First-principles data

MACE-MPA-0 (machine-learned potential) gives B1 Br1 O3 Pb2 (space group P321) a ΔHf of -1.8 eV/atom.
r²SCAN gives the W-Ir compound WIr2 (space group C2/m) a density of states within about 0.2 eV of the Fermi energy of 0.735 states/eV per atom.
r²SCAN predicts that Y2BiTe (space group Fd-3m) has a density of states within about 0.4 eV of the Fermi energy of 0.412 states/eV per atom.
MN15 predicts that F2 H18 N2 Pd1 Sn6 (space group C2/m) (at 1.5 GPa) has a theoretical band gap of 5.1 eV.
LDA predicts that IrO3 (space group R-3c) has a density of states within about 0.2 eV of the Fermi energy of 0.482 states/eV per atom.
TASK predicts that monoclinic Ba2BiTaO6 (-4.5% uniaxial strain along [010]) has a theoretical band gap of 3.1 eV. In the lab, Ba2BiTaO6 (R-3) shows a band gap of 3.2 eV (film, 40 nm, optical absorption).
SCAN+rVV10 predicts that the strontium ruthenium iron oxide Sr3RuFe2O9 (space group P-3m1) has a net magnetic moment μ of 0.7 μ_B/atom.
PBEsol+DMFT predicts that CoZn6Pd (space group P4/mmm) (at 10 GPa) has a maximum dynamically screened moment of a d shell in the paramagnetic state of 0.232 μB, a highest instantaneous on-site magnetic moment of the d electrons of 1.280 μB and a QP mass enhancement of 1.266.
r²SCAN gives MoMnFeAl (space group F-43m) a K0 of 246 GPa.
LDA predicts that ordered Sc2P0.5As0.5Bi (space group Imma) (C2/m order with 46% unlike pairs) (remark: doubtful: it includes the strain energy of another functional's geometry) has an energy relative to the P2/m ordering with 46% unlike pairs of 4.713 meV per atom.
PBEsol gives the La-Hg-Sn compound La3Hg2Sn4 (space group C2/m) (remark: without LO-TO splitting) a highest Γ-point phonon frequency of 163 cm-1.
r²SCAN predicts that the sodium strontium selenide Na2SrSe2 (space group P-3m1) (-1% biaxial strain in the (11-20) plane) has an electron effective mass of 0.25 m_e.